First-principles data

GGA-PBEsol predicts that a neutral Se-on-S antisite in a sheet of TiSSe (36 atoms per supercell) has a thickness between the outermost atoms of 3.164 angstrom, an average outward relaxation of the first-neighbor shell around the defect of 0.022 angstrom and a maximum host-atom displacement of 0.026 angstrom. LDA predicts that orthorhombic TiMoCo in #46 has a density of states within about 0.2 eV of the Fermi energy of 1.041 states/eV per atom. RPBE+D3 predicts that a freestanding sheet of rhombohedral Sn₃SSe₅ in #146 (2-layer stack) has a theoretical minimum direct energy gap of 0.897 eV. Experimentally, bulk Sn3SSe5 (alloy, P-3m1) has an optical gap of 1.41 eV (300 K, piezoreflectance). MS2 gives a neutral missing Ru atom in cubic CoRuAl₂ in #225 (supercell size: 32 atoms, reference: pure elements) (remark: doubtful: it includes the strain energy of another functional's geometry) an E_f of 2.31 eV. PBE+D3(BJ) predicts that orthorhombic VAsO₅ in #31 (remark: doubtful) has an average electron effective mass of 5.23 m0. LDA gives orthorhombic ordered PdSn₀.₅Ge₀.₅ in #31 a lattice constant a of 3.546 angstrom, a b-axis lattice constant of 6.142 angstrom, a lattice constant c of 6.242 angstrom, a ρ of 9.873 g cm⁻³, an avg. NN distance r_NN of 2.547 angstrom and an average distance from Sn to its 8 nearest neighbors of 2.808 angstrom. LDA predicts that the (100) surface of rutile VO2 in P42/mnm (6.8 Å film) has a density of states within about 0.2 eV of the Fermi energy of 0.851 states/eV per atom. GGA-PBEsol gives Cs2Ag4Cl4IBr in Pm an aggregate shear-wave velocity V_S of 0.931 km s⁻¹ and a θ_D from elastic constants of 98.77 K. WC predicts that a freestanding sheet of CrBr₃ has a VBM depth below vacuum of 6.13 eV. MACE-MPA-0 (machine-learned potential) predicts that a (001) slab of orthorhombic Cu₂MnSn in #63 (4.3 Å thick film) has a specific surface energy of 0.88 J m-2. r²SCAN gives trigonal InGa₂Al₃P₆ in #157 an average electron effective mass of 0.32 m0. GGA-PBE gives a (010) slab of orthorhombic ordered Sn₀.₅Si₀.₅O₂ in #65 (9.8 Å thick film) a conduction band minimum below the vacuum level of 5.73 eV. HSE06@PBE predicts that a (112̄0) slab of trigonal InAl₂P₃ in #156 (4.0 Å thick film) has a theoretical minimum direct energy gap of 2.986 eV. GGA-PBEsol gives a Te-on-As substitution in pyrite-type SiAs₂ (1 out of 16) a density of states within about 0.4 eV of the Fermi energy of 0.229 states/eV per atom. TPSS predicts that hexagonal Hf₃Nb₂Al₃ in #193 has a density of states within about 0.4 eV of the Fermi energy of 0.707 states/eV per atom. PBE0@PBE predicts that a freestanding sheet of 4H-PbI₂ (3-layer stack) has a theoretical band gap E_g of 3.75 eV. As measured, PbI2 (P63mc) has an optical gap of 2.58 eV (nanostructure, 3 layers, 3 nm, 4 K, exciton photoluminescence peak wavelength).